Task: estimate the B3LYP+D4 result for a (11-20)-oriented ordered Cd0.2Zn0.8S surface in R3m (film thickness 7.7 Å).
Answer: calculated minimum vertical band gap 3.637 eV
Experiment gives Cd0.2Zn0.8S (alloy, F-43m) a band gap of 3.25 eV (film, 190 nm, optical absorption).

Q: What does HSE03 give for HfSiC2 in P3m1?
A: The calculated minimum vertical band gap is 1.797 eV.

Task: estimate the PBE+D3(BJ) result for a (110)-oriented ordered Na0.5Li0.5AlSe2 surface in C222_1 (film thickness 13.2 Å).
Answer: calculated minimum vertical band gap 2.445 eV

Q: What does PBE0@PBE give for ilmenite CdSnO3?
A: The calculated minimum vertical band gap is 3.467 eV.
Experiment gives CdSnO3 (R-3) a band gap of 3.07 eV (ilmenite).

Task: estimate the PBEsol+D3 result for a (0001)-oriented rh-In2O3 surface (film thickness 7.2 Å).
Answer: calculated minimum vertical band gap 1.698 eV
Experiment gives bulk In2O3 (Ia-3) an optical gap of 3.7 eV (roughly, the onset of strong absorption, above a weak onset, at an unstated temperature).

Task: estimate the HSE06@PBE result for the (110) surface of AlSb in F-43m (8.8 Å film).
Answer: calculated minimum vertical band gap 1.856 eV
In experiments on bulk AlSb (F-43m), the smallest direct gap is 2.3 eV.

Q: What does HSE06@PBE give for InAlO3 in R3m?
A: The calculated minimum vertical band gap is 4.142 eV.

Task: estimate the PBE+D3(BJ) result for a (100)-oriented MgPbO2 surface in P4/nmm (film thickness 8.0 Å).
Answer: calculated minimum vertical band gap 1.794 eV